Computed values

## InSc2BN4 [Cm], -1.5% equibiaxial strain in (010)
PBEsol results
average electron effective mass: 0.20 m_0

## 3C-SiC [F-43m]
PW91 results
V/N: 10.5 Å3/atom
observed: volume 10.35 Å³/atom (diffraction)